Relaxed structures from a DFT study of Se on O's site in WO3 (P21/c)

They can include metastable forms and reference structures, such as a clean host or a free molecule. Learned potentials proposed many of the starting structures, and made any amorphous part.

A periodic cell (O47SeW16, charge +5, atomic moments summing to 0.8 μB), relaxed in r2SCAN with forces of up to 0.24 eV/Å left:
64
Lattice="0 -10.3897 0 10.5708 0 0.0118 5.0934 -5.1948 7.7434" pbc="T T T"
O 4.004 -6.764 0.044
O 9.384 -6.777 0.09
O 6.734 -3.42 0.127
O 4.005 -1.546 0.085
O 10.307 -10.138 1.402
W 1.209 -9.131 1.489
O 2.413 -5.341 1.606
O 7.635 -10.567 1.7
W 6.41 -8.979 1.704
O 5.002 -4.936 1.651
W 1.253 -3.946 1.663
W 8.964 -1.335 1.744
O 2.385 -10.453 1.841
O 5.01 -10.12 1.775
O 7.699 -5.393 1.753
O 10.32 -4.97 1.812
W 6.515 -4.075 1.979
O 8.089 -7.992 2.106
O 2.761 -2.735 2.148
W 3.974 -11.759 2.238
O 2.756 -7.934 2.228
O 5.439 -7.454 2.188
W 9.27 -6.615 2.234
W 3.813 -6.528 2.181
O 5.482 -2.367 2.249
O 10.827 -2.181 2.247
O 10.802 -7.684 2.322
O 8.101 -2.788 2.254
Se 11.172 -11.588 3.726
O 9.463 -11.24 3.726
O 6.54 -9.332 3.818
O 6.476 -4.301 3.845
O 11.844 -4.155 3.847
O 9.147 -6.279 3.937
O 3.835 -6.058 3.905
O 3.845 -11.413 3.952
O 7.671 -12.728 5.378
W 6.408 -8.964 5.525
O 4.872 -7.971 5.477
O 12.836 -7.626 5.493
O 5.005 -13.195 5.601
O 10.19 -13.182 5.556
O 7.579 -7.581 5.648
W 6.65 -3.809 5.596
W 11.71 -3.824 5.57
O 12.914 -12.838 5.682
O 10.222 -8.095 5.673
O 10.704 -10.615 5.822
W 3.885 -6.332 5.877
O 5.348 -10.558 6.01
O 13.206 -10.229 6.029
O 10.625 -5.415 6.013
O 7.976 -4.997 5.98
W 14.523 -11.722 6.097
W 9.098 -11.56 6.096
O 7.967 -10.188 6.06
W 11.873 -8.962 6.142
W 9.213 -6.556 6.097
O 5.345 -5.362 6.089
O 13.213 -5.056 6.096
O 6.566 -13.812 7.584
O 11.587 -13.962 7.723
O 6.278 -8.74 7.71
O 14.303 -6.925 7.717

A periodic cell (O47SeW16), relaxed in r2SCAN with forces of up to 0.36 eV/Å left:
64
Lattice="0 -10.3897 0 10.5708 0 0.0118 5.0934 -5.1948 7.7434" pbc="T T T"
O 3.793 -6.862 0.05
O 9.295 -6.802 0.068
O 3.972 -1.581 0.083
O 9.176 -1.636 0.082
O 5.061 -4.991 1.543
O 10.32 -10.201 1.569
W 1.246 -9.179 1.65
W 6.547 -3.969 1.616
O 2.455 -10.556 1.747
O 7.713 -10.554 1.75
O 5.028 -10.185 1.743
W 6.521 -9.165 1.69
O 7.746 -5.364 1.723
O 2.435 -5.342 1.726
W 1.24 -3.966 1.697
O 10.323 -4.998 1.771
O 5.498 -7.543 2.093
O 5.49 -2.391 2.134
W 3.932 -11.784 2.209
W 9.208 -11.762 2.243
O 8.079 -7.996 2.165
O 10.763 -7.606 2.186
W 3.948 -6.559 2.181
W 9.21 -6.59 2.22
O 2.793 -2.792 2.181
O 8.083 -2.778 2.244
O 10.764 -2.353 2.189
O 2.802 -7.967 2.279
O 11.571 -9.695 3.811
O 6.453 -9.316 3.849
O 6.473 -4.272 3.801
O 3.918 -11.445 3.938
O 9.205 -11.314 3.943
O 9.173 -6.26 3.946
O 4.083 -6.028 3.851
O 11.803 -4.157 3.879
Se 12.538 -7.203 4.887
O 7.541 -12.74 5.451
W 11.763 -9.337 5.519
W 6.62 -3.945 5.511
O 4.932 -13.265 5.64
O 10.132 -13.231 5.605
O 12.829 -12.728 5.635
W 6.359 -8.942 5.571
O 4.824 -7.966 5.617
O 7.503 -7.528 5.636
W 11.679 -3.766 5.595
O 10.082 -8.133 5.695
O 5.341 -10.589 6.037
O 13.284 -10.199 5.972
O 10.69 -5.481 6.025
O 8.052 -4.958 5.957
W 14.527 -11.779 6.072
W 8.973 -11.608 6.099
O 7.921 -10.147 6.057
W 9.208 -6.593 6.085
O 5.482 -5.407 6.147
O 10.587 -10.716 6.202
W 14.448 -6.278 6.176
O 13.365 -4.829 6.154
O 11.648 -14.008 7.708
O 6.518 -13.939 7.704
O 6.353 -8.781 7.72
O 11.79 -8.78 7.653

A periodic cell (O47SeW16, charge +2), relaxed in r2SCAN with forces of up to 0.23 eV/Å left:
64
Lattice="0 -10.3897 0 10.5708 0 0.0118 5.0934 -5.1948 7.7434" pbc="T T T"
O 3.801 -6.815 0.025
O 9.179 -1.563 0.03
O 4.047 -1.463 0.05
O 9.324 -6.747 0.053
O 10.346 -10.173 1.638
O 5.06 -4.964 1.559
W 6.553 -3.953 1.622
W 1.278 -9.161 1.654
W 6.504 -9.168 1.682
O 2.425 -5.329 1.723
O 7.738 -5.336 1.722
W 1.217 -3.96 1.685
O 2.463 -10.534 1.763
O 7.709 -10.533 1.771
O 5.021 -10.176 1.859
O 10.304 -4.985 1.856
O 2.79 -2.777 2.044
O 8.053 -7.971 2.054
O 5.472 -7.531 2.06
W 3.933 -11.789 2.219
W 9.214 -11.742 2.244
O 10.751 -7.584 2.154
W 9.208 -6.594 2.214
W 3.943 -6.529 2.2
O 8.084 -2.751 2.225
O 5.486 -2.384 2.164
O 10.761 -2.338 2.162
O 2.788 -7.927 2.308
O 6.502 -4.255 3.828
O 11.731 -9.507 3.884
O 6.487 -9.227 3.867
O 4.075 -6.027 3.886
O 11.861 -4.064 3.88
O 3.836 -11.516 3.958
O 9.219 -11.322 3.955
O 9.127 -6.356 3.965
Se 12.208 -6.875 4.918
O 7.52 -12.713 5.459
O 4.721 -7.976 5.541
W 6.672 -3.977 5.54
W 11.679 -14.121 5.6
O 10.112 -13.281 5.612
W 11.737 -9.378 5.634
W 6.219 -8.994 5.582
O 4.947 -13.276 5.673
O 12.777 -12.665 5.709
O 10.009 -8.202 5.741
O 7.426 -7.506 5.781
O 11.04 -5.779 5.841
O 5.35 -10.617 5.938
O 8.192 -4.913 5.918
O 13.331 -10.106 6.002
W 9.058 -6.714 6.047
W 14.503 -11.835 6.052
W 8.907 -11.592 6.072
O 7.924 -10.112 6.051
W 14.467 -6.208 6.128
O 5.56 -5.445 6.126
O 13.442 -4.747 6.139
O 10.625 -10.734 6.152
O 11.789 -8.721 7.65
O 11.543 -14.147 7.667
O 6.551 -13.963 7.692
O 6.229 -8.838 7.692

A periodic cell (O47SeW16, charge +4), relaxed in r2SCAN with forces of up to 0.31 eV/Å left:
64
Lattice="0 -10.3897 0 10.5708 0 0.0118 5.0934 -5.1948 7.7434" pbc="T T T"
O 3.894 -6.886 0.027
O 6.702 -3.538 0.054
O 10.304 -10.225 1.546
O 2.416 -10.547 1.645
W 1.204 -9.221 1.612
W 6.547 -9.173 1.633
W 1.242 -3.963 1.609
O 7.75 -10.582 1.714
O 5.053 -10.189 1.696
O 2.457 -5.389 1.728
O 5.034 -5.008 1.65
O 10.342 -5.002 1.706
O 7.706 -5.353 1.763
W 6.492 -4.07 1.991
O 10.735 -2.367 2.009
O 8.079 -7.977 2.103
O 5.443 -7.569 2.084
O 10.773 -7.603 2.141
W 3.86 -6.647 2.103
O 2.785 -2.775 2.09
W 3.929 -11.776 2.173
O 2.78 -8.027 2.22
W 9.247 -6.606 2.188
O 5.479 -2.38 2.164
W 9.197 -11.782 2.256
O 8.064 -2.778 2.331
O 6.566 -9.382 3.803
O 11.741 -9.427 3.816
O 11.833 -4.138 3.795
O 3.831 -11.387 3.885
O 9.324 -11.336 3.943
O 3.927 -6.209 3.933
O 9.149 -6.222 3.897
O 6.403 -4.271 3.901
O 7.559 -12.688 5.426
W 11.574 -9.206 5.546
W 6.622 -9.124 5.527
W 11.849 -3.883 5.517
W 6.433 -14.06 5.641
O 4.892 -13.18 5.596
O 10.206 -13.229 5.601
O 12.884 -12.769 5.603
O 4.928 -8.02 5.552
O 10.233 -8.03 5.594
O 7.591 -7.569 5.568
W 4.13 -6.416 5.784
O 5.381 -10.601 5.946
O 10.632 -5.4 5.92
W 9.168 -11.779 6.046
W 14.362 -11.491 6.039
O 8.071 -10.21 5.974
O 13.319 -9.981 5.983
W 9.045 -6.333 6.024
O 13.237 -5.164 5.951
O 7.993 -4.886 6.028
O 10.717 -10.69 6.17
O 5.484 -5.422 6.229
Se 12.24 -7.116 7.191
O 6.45 -13.895 7.642
O 6.43 -8.866 7.628
O 14.023 -7.045 7.561
O 11.713 -14.06 7.651
O 14.326 -11.862 7.748
O 9.097 -6.733 7.737

A periodic cell (O47SeW16, charge +1, atomic moments summing to 0.7 μB), relaxed in r2SCAN with forces of up to 0.22 eV/Å left:
64
Lattice="0 -10.3897 0 10.5708 0 0.0118 5.0934 -5.1948 7.7434" pbc="T T T"
O 3.768 -6.873 0.04
O 9.315 -6.81 0.061
O 3.984 -1.582 0.073
O 9.174 -1.63 0.07
O 5.071 -4.994 1.526
O 10.347 -10.201 1.6
W 1.266 -9.172 1.639
W 6.556 -3.967 1.608
O 2.476 -10.542 1.737
O 7.728 -10.536 1.744
O 5.043 -10.193 1.748
W 6.524 -9.161 1.684
O 7.755 -5.35 1.71
O 2.442 -5.327 1.721
W 1.234 -3.958 1.69
O 10.328 -5.001 1.774
O 5.482 -7.542 2.093
O 5.486 -2.404 2.141
W 3.936 -11.785 2.216
O 8.069 -7.979 2.162
O 10.764 -7.613 2.186
W 9.219 -6.593 2.22
W 3.95 -6.542 2.189
O 2.784 -2.778 2.168
O 8.075 -2.763 2.247
O 10.755 -2.353 2.191
W 9.208 -11.753 2.253
O 2.793 -7.951 2.305
O 6.481 -4.294 3.8
O 3.913 -11.449 3.946
O 11.674 -9.668 3.856
O 6.458 -9.305 3.856
O 9.183 -6.27 3.948
O 4.081 -6.011 3.86
O 11.797 -4.138 3.884
O 9.204 -11.306 3.955
Se 12.47 -7.149 4.856
O 7.513 -12.743 5.436
W 6.627 -3.988 5.509
W 11.663 -14.126 5.595
O 4.933 -13.295 5.637
O 10.114 -13.217 5.597
O 12.83 -12.715 5.644
W 11.737 -9.439 5.591
W 6.34 -8.926 5.569
O 4.788 -7.968 5.574
O 7.503 -7.528 5.646
O 10.101 -8.149 5.697
O 5.349 -10.599 6.023
O 13.305 -10.175 5.999
O 10.693 -5.467 6.031
O 8.071 -4.968 5.95
W 3.989 -11.812 6.053
W 8.904 -11.632 6.09
O 7.909 -10.149 6.067
W 9.231 -6.609 6.079
O 5.492 -5.428 6.149
O 13.334 -4.867 6.137
O 10.571 -10.726 6.225
W 14.451 -6.28 6.165
O 11.807 -8.749 7.642
O 11.644 -14 7.702
O 6.524 -13.946 7.689
O 6.323 -8.776 7.71

A periodic cell (O47SeW16, charge +3, atomic moments summing to 1 μB), relaxed in r2SCAN with forces of up to 0.25 eV/Å left:
64
Lattice="0 -10.3897 0 10.5708 0 0.0118 5.0934 -5.1948 7.7434" pbc="T T T"
O 3.902 -6.822 0.026
O 6.715 -3.582 0.025
O 10.301 -10.2 1.611
W 1.143 -3.829 1.632
O 2.42 -10.621 1.669
O 5.035 -10.184 1.7
W 1.267 -9.245 1.685
W 6.443 -9.054 1.653
O 5.026 -5.001 1.745
O 10.329 -4.976 1.722
O 7.709 -10.569 1.766
O 2.406 -5.395 1.763
O 7.722 -5.406 1.756
W 3.768 -6.556 1.945
W 6.541 -4.096 2.032
O 10.743 -2.306 1.99
O 2.807 -8.066 2.15
O 8.117 -8.014 2.091
O 10.809 -7.593 2.139
O 5.474 -7.543 2.076
O 2.824 -2.828 2.078
O 5.524 -2.376 2.119
W 3.972 -11.822 2.162
W 9.093 -11.682 2.223
W 9.269 -6.635 2.177
O 8.111 -2.787 2.249
O 6.549 -9.354 3.808
O 11.771 -9.404 3.847
O 11.816 -4.085 3.794
O 3.871 -11.436 3.881
O 9.237 -11.362 3.946
O 3.895 -6.279 3.896
O 9.161 -6.244 3.892
O 6.496 -4.202 3.897
W 6.65 -9.118 5.538
W 11.897 -3.886 5.529
O 4.867 -13.221 5.611
O 10.191 -13.236 5.617
O 7.523 -12.671 5.573
O 12.867 -12.741 5.608
W 11.574 -9.22 5.584
O 4.888 -8.093 5.593
O 10.232 -8.02 5.595
O 7.564 -7.539 5.575
W 6.396 -14.117 5.72
W 4.105 -6.482 5.69
O 10.641 -5.386 5.915
O 13.257 -5.11 5.918
W 9.134 -11.817 5.973
W 14.39 -11.49 6.033
O 5.415 -10.635 5.951
O 8.101 -10.15 5.964
O 13.351 -9.987 5.962
W 9.07 -6.331 6.014
O 8 -4.893 6.031
O 10.728 -10.7 6.145
O 5.488 -5.49 6.094
Se 12.254 -7.134 7.218
O 6.42 -8.859 7.639
O 14.001 -7.001 7.586
O 11.705 -14.052 7.655
O 6.432 -13.972 7.687
O 14.35 -11.865 7.746
O 9.12 -6.742 7.727

A periodic cell (O47SeW16, charge +6), relaxed in r2SCAN with forces of up to 0.35 eV/Å left:
64
Lattice="0 -10.3897 0 10.5708 0 0.0118 5.0934 -5.1948 7.7434" pbc="T T T"
O 6.681 -3.632 0.036
O 6.406 -8.606 0.066
O 9.254 -6.583 0.121
O 9.103 -1.892 0.07
O 4.051 -1.415 0.124
O 7.669 -10.515 1.508
O 10.251 -10.236 1.491
W 3.773 -6.477 1.458
O 2.355 -5.41 1.527
O 5.019 -5.158 1.555
W 1.189 -9.227 1.661
W 6.635 -9.081 1.727
W 6.548 -3.977 1.73
W 1.25 -3.767 1.69
O 2.378 -10.572 1.81
O 7.746 -5.274 1.891
O 10.375 -4.958 1.893
W 9.129 -11.749 2.045
O 5.012 -10.079 1.972
O 2.745 -2.77 2.084
O 7.926 -7.833 2.194
O 10.68 -7.651 2.19
O 5.38 -2.451 2.214
O 10.641 -2.345 2.247
W 3.999 -11.67 2.252
O 2.781 -7.976 2.272
W 9.316 -6.48 2.296
O 7.945 -2.684 2.31
O 5.037 -7.434 2.786
O 9.084 -11.148 3.822
Se 3.91 -8.371 3.807
O 6.671 -9.373 3.908
O 11.658 -9.448 3.875
O 6.244 -4.309 3.898
O 11.976 -4.153 3.889
O 3.833 -11.446 3.984
O 9.253 -6.228 4.018
O 13.514 -7.113 4.613
O 7.546 -12.803 5.335
O 10.236 -13.109 5.37
O 5.004 -7.936 5.396
W 8.982 -11.758 5.579
W 11.56 -9.283 5.623
W 6.68 -9.034 5.624
W 6.347 -3.896 5.587
W 11.813 -3.753 5.57
O 4.944 -13.157 5.739
O 12.908 -12.721 5.747
O 7.773 -7.624 5.707
O 10.52 -7.818 5.758
O 5.373 -10.514 6.034
O 13.328 -9.939 5.997
O 7.975 -4.954 6.007
W 14.441 -11.494 6.149
O 10.566 -10.658 6.11
W 9.21 -6.293 6.147
O 10.677 -5.214 6.106
O 8 -10.264 6.161
W 14.446 -6.395 6.203
O 13.285 -5.043 6.172
O 5.39 -5.462 6.258
O 8.991 -12.275 7.562
O 6.507 -13.953 7.731
O 6.263 -8.677 7.715

A periodic cell (O47SeW16, charge +5, atomic moments summing to 0.8 μB), relaxed in r2SCAN with forces of up to 0.27 eV/Å left:
64
Lattice="0 -10.3897 0 10.5708 0 0.0118 5.0934 -5.1948 7.7434" pbc="T T T"
O 3.81 -6.958 0.069
O 6.69 -3.467 0.116
O 2.463 -10.596 1.51
O 10.302 -10.288 1.484
W 1.214 -9.314 1.591
W 1.163 -3.83 1.611
O 5.101 -10.221 1.706
W 6.471 -9.028 1.659
O 5.022 -5.061 1.687
O 10.362 -5.007 1.732
O 7.768 -10.572 1.76
O 2.41 -5.422 1.759
O 7.731 -5.391 1.768
W 6.49 -4.152 2.029
O 2.807 -2.798 2.001
O 10.698 -2.339 1.972
W 3.971 -11.803 2.147
O 8.107 -7.98 2.073
O 10.792 -7.666 2.121
O 5.42 -7.563 2.065
W 3.705 -6.625 2.102
W 9.308 -6.631 2.169
O 5.487 -2.423 2.244
W 9.1 -11.72 2.341
O 2.748 -8.098 2.285
O 8.076 -2.787 2.381
O 11.638 -9.736 3.699
O 3.766 -11.385 3.842
O 6.587 -9.313 3.8
O 11.857 -4.021 3.775
O 3.865 -6.257 3.942
O 9.214 -6.261 3.888
O 6.399 -4.348 3.931
O 9.288 -11.301 4.019
O 7.524 -12.747 5.408
W 11.588 -9.415 5.423
W 6.669 -9.087 5.528
O 10.768 -7.839 5.501
W 11.906 -3.833 5.506
O 4.863 -13.159 5.572
O 10.201 -13.195 5.636
O 12.82 -12.63 5.619
O 4.983 -7.97 5.601
O 7.763 -7.633 5.573
W 6.371 -14.103 5.676
W 4.093 -6.413 5.781
O 5.337 -10.559 5.881
O 13.325 -9.843 5.926
O 10.661 -5.278 5.878
O 13.288 -5.033 5.9
W 14.376 -11.474 6.002
O 7.98 -10.273 6.021
W 9.136 -6.287 5.976
W 9.084 -11.857 6.088
O 7.992 -4.944 6.061
O 10.577 -10.654 6.223
O 5.437 -5.416 6.283
O 13.804 -7.083 7.43
O 6.443 -13.892 7.626
O 6.399 -8.858 7.618
O 11.731 -14.049 7.663
O 14.348 -11.799 7.717
Se 12.043 -6.96 7.656
O 9.299 -6.779 7.675

A periodic cell (O47SeW16, charge +6), relaxed in r2SCAN with forces of up to 0.36 eV/Å left:
64
Lattice="0 -10.3897 0 10.5708 0 0.0118 5.0934 -5.1948 7.7434" pbc="T T T"
O 9.41 -1.656 0.021
O 4.047 -1.61 0.014
O 4.048 -6.893 0.092
O 6.652 -3.374 0.158
O 7.835 -10.519 1.575
W 6.604 -9.194 1.567
W 1.328 -9.142 1.556
O 2.503 -10.492 1.695
O 5.133 -10.223 1.716
O 2.494 -5.432 1.67
O 7.772 -5.339 1.699
O 5.078 -5.054 1.738
O 10.413 -4.988 1.724
O 10.432 -10.148 1.753
W 1.389 -4.053 1.786
W 9.314 -1.494 1.911
W 6.544 -4.08 2.012
O 8.118 -7.96 2.071
O 2.827 -2.791 2.091
W 4.007 -11.776 2.195
O 10.823 -7.618 2.23
W 9.31 -6.586 2.179
O 8.149 -2.776 2.214
O 10.817 -2.392 2.235
O 5.499 -7.66 2.285
W 3.994 -6.688 2.276
O 5.5 -2.414 2.268
O 2.784 -8.014 2.37
O 9.13 -11.199 3.84
O 11.928 -4.265 3.812
O 3.879 -11.395 3.899
O 6.881 -9.533 3.878
O 9.195 -6.226 3.886
O 6.606 -4.271 3.877
O 3.927 -6.131 3.967
Se 8.609 -9.566 4.168
O 5.003 -13.154 5.52
O 10.26 -13.224 5.455
O 10.328 -8.098 5.521
O 4.944 -7.982 5.453
W 6.537 -14.064 5.618
O 12.879 -12.81 5.6
O 7.682 -12.7 5.561
O 7.664 -7.644 5.554
W 11.726 -4.022 5.552
O 12.94 -7.517 5.678
O 8.227 -10.097 5.834
O 13.234 -10.14 5.897
W 6.274 -9.054 5.867
O 10.717 -5.466 5.931
W 14.242 -11.696 5.993
O 5.387 -10.59 5.959
W 9.014 -6.475 6.046
W 3.954 -6.291 5.981
W 9.378 -11.762 6.147
O 5.459 -5.355 6.08
O 8.047 -4.974 6.067
O 13.362 -4.93 6.114
O 10.759 -10.619 6.153
W 11.845 -8.839 6.176
O 11.623 -13.966 7.613
O 6.477 -13.876 7.615
O 14.392 -11.91 7.72
O 6.444 -8.786 7.675

A periodic cell (O47SeW16, charge +4), relaxed in r2SCAN with forces of up to 0.23 eV/Å left:
64
Lattice="0 -10.3897 0 10.5708 0 0.0118 5.0934 -5.1948 7.7434" pbc="T T T"
O 9.36 -6.865 0.05
O 4.034 -1.637 0.044
O 3.829 -6.916 0.056
O 6.659 -3.383 0.086
O 9.173 -1.653 0.066
W 1.272 -9.132 1.539
O 5.078 -4.943 1.633
O 2.462 -10.467 1.689
O 5.063 -10.258 1.694
O 10.378 -10.176 1.65
W 6.411 -9.064 1.665
O 2.406 -5.394 1.713
O 7.746 -5.387 1.655
O 10.32 -5.062 1.716
W 1.125 -3.878 1.652
O 7.737 -10.541 1.765
W 6.721 -3.983 1.986
O 5.33 -7.603 2.107
O 2.747 -2.803 2.096
O 10.688 -2.382 2.108
W 9.15 -11.597 2.226
O 8.031 -7.968 2.161
W 9.268 -6.658 2.241
W 3.937 -6.271 2.183
W 3.961 -1.474 2.183
O 10.765 -7.701 2.326
O 8.079 -2.786 2.315
O 5.463 -2.453 2.301
O 2.671 -7.96 2.528
O 6.486 -9.366 3.818
O 6.52 -4.405 3.842
O 11.793 -4.177 3.814
O 3.8 -11.428 3.891
O 9.241 -11.299 3.941
O 9.145 -6.199 3.923
O 3.979 -6.044 3.913
Se 2.884 -8.941 4.054
O 12.993 -7.71 5.319
O 4.948 -13.24 5.483
O 7.589 -12.854 5.46
W 6.487 -9.003 5.528
O 10.305 -8.043 5.524
W 11.742 -3.815 5.524
O 10.218 -13.176 5.57
O 12.916 -12.823 5.61
O 4.982 -7.94 5.579
O 7.684 -7.648 5.57
W 6.408 -3.89 5.59
O 5.348 -10.613 5.975
O 7.961 -10.265 6.048
O 10.647 -5.408 6.014
O 13.223 -5.08 6.037
W 8.989 -11.749 6.093
W 14.442 -11.649 6.096
O 13.258 -10.199 6.104
W 11.583 -9.117 6.14
W 9.137 -6.396 6.081
W 14.434 -6.411 6.128
O 7.969 -5.016 6.099
O 10.645 -10.639 6.206
O 5.391 -5.391 6.21
O 6.447 -13.803 7.617
O 11.662 -13.996 7.69
O 6.363 -8.824 7.67

A periodic cell (O47SeW16, charge +4), relaxed in r2SCAN with forces of up to 0.33 eV/Å left:
64
Lattice="0 -10.3897 0 10.5708 0 0.0118 5.0934 -5.1948 7.7434" pbc="T T T"
O 9.227 -6.707 0.042
O 6.735 -3.486 0.029
O 9.181 -1.658 0.036
O 3.934 -1.561 0.033
O 3.833 -6.874 0.053
O 10.382 -10.133 1.496
W 1.273 -9.109 1.506
O 5.036 -5.008 1.61
W 1.185 -3.877 1.65
O 5.044 -10.182 1.681
W 6.432 -9.034 1.679
O 10.334 -4.994 1.698
O 2.417 -10.486 1.83
O 7.745 -10.531 1.8
O 2.435 -5.345 1.775
O 7.722 -5.341 1.764
W 6.488 -4.056 1.89
W 9.097 -1.351 1.96
O 5.415 -7.529 2.102
O 5.499 -2.388 2.128
O 10.769 -2.31 2.08
W 3.947 -11.783 2.188
O 8.076 -7.955 2.167
O 10.796 -7.63 2.215
W 9.259 -6.603 2.218
O 2.791 -2.769 2.153
W 3.774 -6.537 2.255
O 8.084 -2.755 2.302
O 2.733 -7.984 2.374
O 9.52 -11.157 3.812
O 6.48 -9.368 3.816
O 6.396 -4.292 3.818
O 11.768 -4.16 3.834
O 3.94 -11.443 3.908
O 9.204 -6.204 3.919
O 3.967 -6.105 3.95
Se 11.265 -10.904 4.225
O 7.583 -12.793 5.368
W 6.534 -9.032 5.528
O 7.613 -7.596 5.537
O 12.872 -7.56 5.484
O 4.932 -13.205 5.609
O 10.183 -13.21 5.626
O 12.916 -12.844 5.612
O 10.198 -8.069 5.588
O 4.922 -7.985 5.599
W 11.801 -3.875 5.555
W 6.413 -3.842 5.554
O 13.158 -10.218 5.816
O 10.708 -10.711 5.959
O 5.32 -10.565 6.036
O 7.977 -10.259 5.971
W 11.765 -8.831 5.993
W 14.505 -6.443 6.026
O 10.655 -5.428 6.043
O 13.266 -5.059 6.012
O 7.976 -4.969 5.98
W 9.003 -11.806 6.094
W 14.417 -11.592 6.063
W 9.115 -6.379 6.065
O 5.399 -5.384 6.163
O 6.588 -13.837 7.583
O 11.701 -13.998 7.7
O 6.426 -8.8 7.67

A periodic cell (O119SeW40), relaxed in r2SCAN with forces of up to 0.15 eV/Å left:
160
Lattice="5.0934 -10.3897 7.7434 -10.3788 -5.1948 -7.7494 5.4774 -10.3897 -7.7316" pbc="T T T"
W -3.647 -14.405 -13.983
O -1.033 -16.517 -11.588
Se -3.675 -15.4 -11.564
O -6.278 -11.398 -11.568
W 1.547 -14.214 -9.96
O -2.587 -12.8 -9.95
O 0.032 -18.404 -9.938
O -2.553 -17.978 -9.897
O -5.265 -13.177 -9.862
O 0.015 -13.212 -9.913
W -3.736 -14.146 -9.652
W -1.057 -21.992 -9.411
O -2.228 -20.599 -9.427
O 0.489 -15.82 -9.414
W -6.353 -11.594 -9.395
W -1.047 -11.608 -9.403
O -4.84 -10.585 -9.415
O -7.524 -10.206 -9.443
O -2.226 -10.222 -9.433
W -1.043 -16.798 -9.326
O -4.918 -15.77 -9.087
O -2.162 -15.408 -9.149
O 1.503 -19.158 -7.779
O 1.52 -13.969 -7.791
O -3.776 -8.768 -7.792
O -1.111 -22.428 -7.706
O -3.748 -13.873 -7.675
O 4.103 -12.061 -7.709
O -6.425 -12.006 -7.684
O -1.143 -12.041 -7.699
O -6.371 -6.88 -7.725
O -1.039 -17.32 -7.643
O -7.904 -5.359 -6.308
O 5.216 -10.212 -6.248
O 2.62 -20.977 -6.062
O -0.056 -20.608 -6.058
W 1.451 -19.584 -6.076
O -2.667 -15.793 -6.059
O 2.613 -15.774 -6.051
O -0.076 -15.402 -6.081
W 1.435 -14.391 -6.087
O -2.67 -10.589 -6.065
O 2.609 -10.568 -6.057
O -5.349 -10.202 -6.066
O -0.074 -10.195 -6.086
W -3.837 -9.198 -6.087
W 1.427 -9.175 -6.088
O 5.215 -15.382 -6.044
W -3.849 -14.429 -5.971
O 2.934 -23.593 -5.567
O 0.367 -23.246 -5.565
O 2.969 -18.377 -5.552
O 0.362 -12.791 -5.577
O 5.624 -12.773 -5.586
O -2.322 -7.985 -5.559
O 2.962 -7.987 -5.551
O -7.633 -7.933 -5.575
O -4.925 -7.598 -5.554
O 0.363 -7.591 -5.568
W -6.428 -6.58 -5.562
W -1.137 -22.207 -5.531
O -2.32 -18.378 -5.527
O 0.382 -18.005 -5.499
W -1.141 -17.007 -5.524
W 4.122 -16.979 -5.53
O -2.32 -13.187 -5.48
O 2.948 -13.18 -5.525
O -4.945 -12.811 -5.508
W -6.459 -11.789 -5.53
W -1.169 -11.795 -5.532
W 4.084 -11.782 -5.543
W -1.169 -6.588 -5.537
O 1.425 -19.84 -3.915
O -3.896 -14.697 -3.931
O 1.38 -14.637 -3.932
O 6.693 -14.562 -3.901
O -3.87 -9.431 -3.932
O 1.391 -9.419 -3.925
O -3.913 -4.255 -3.932
O 4.069 -21.788 -3.829
O 4.074 -16.566 -3.823
O -1.211 -16.543 -3.827
O -6.517 -11.345 -3.828
O -1.179 -11.34 -3.835
O 4.087 -11.334 -3.835
O -1.209 -6.177 -3.831
O -5.459 -13.197 -2.252
O -2.761 -12.823 -2.297
W 1.363 -19.399 -2.214
W 6.643 -19.389 -2.207
O -0.162 -18.391 -2.217
O 5.115 -18.388 -2.175
O -2.774 -18.007 -2.214
O 2.522 -18.008 -2.191
O 7.798 -17.999 -2.196
W -3.93 -14.196 -2.225
W 1.356 -14.201 -2.228
W 6.655 -14.176 -2.188
O -0.176 -13.207 -2.188
O 2.512 -12.826 -2.231
W -3.93 -9.005 -2.227
W 1.357 -9.011 -2.214
O -0.173 -8.009 -2.175
O -2.765 -7.618 -2.197
O 2.513 -7.616 -2.186
W 1.35 -3.808 -2.216
O -0.176 -2.806 -2.19
O -2.779 -2.424 -2.233
O 5.139 -13.144 -2.147
O 5.55 -20.989 -1.666
O 8.137 -20.606 -1.692
W -1.245 -16.805 -1.673
W 4.038 -16.792 -1.664
O -5.039 -15.781 -1.653
O 0.26 -15.793 -1.673
O 5.545 -15.767 -1.689
O -2.436 -15.419 -1.678
O 2.856 -15.415 -1.698
W -1.253 -11.612 -1.676
O -5.019 -10.606 -1.69
O 0.25 -10.6 -1.671
O -2.434 -10.233 -1.693
O 2.826 -10.235 -1.691
W -1.248 -6.414 -1.666
O 0.267 -5.409 -1.688
O -2.412 -5.016 -1.708
W 4.019 -11.608 -1.581
O -3.96 -13.812 -0.175
O 6.604 -19.148 -0.051
O 1.347 -13.951 -0.054
O 1.308 -3.575 -0.06
O 3.975 -17.209 0.043
O 6.622 -13.969 -0.031
O -1.347 -12.052 0.026
O 1.317 -8.783 -0.046
O -1.319 -6.819 0.044
O 3.826 -12.114 0.093
O -0.254 -15.392 1.635
W 1.255 -14.378 1.647
O 2.428 -15.772 1.68
O 7.726 -15.782 1.704
O 5.028 -15.394 1.677
W 6.552 -14.403 1.673
O 2.42 -10.578 1.715
O -0.27 -10.217 1.667
O 5.023 -10.224 1.661
W 1.233 -9.2 1.66
O 2.425 -5.349 1.706
W 1.243 -3.968 1.653
O 0.155 -12.804 2.157
O 5.441 -12.802 2.171
W -1.381 -11.815 2.193
W 3.909 -11.814 2.222
O 2.751 -7.972 2.196
O 0.166 -7.598 2.171
O 2.748 -13.198 2.269
O 6.489 -14.625 3.82
O 1.191 -9.425 3.82
O 3.904 -11.354 3.922
W 3.831 -11.609 6.073
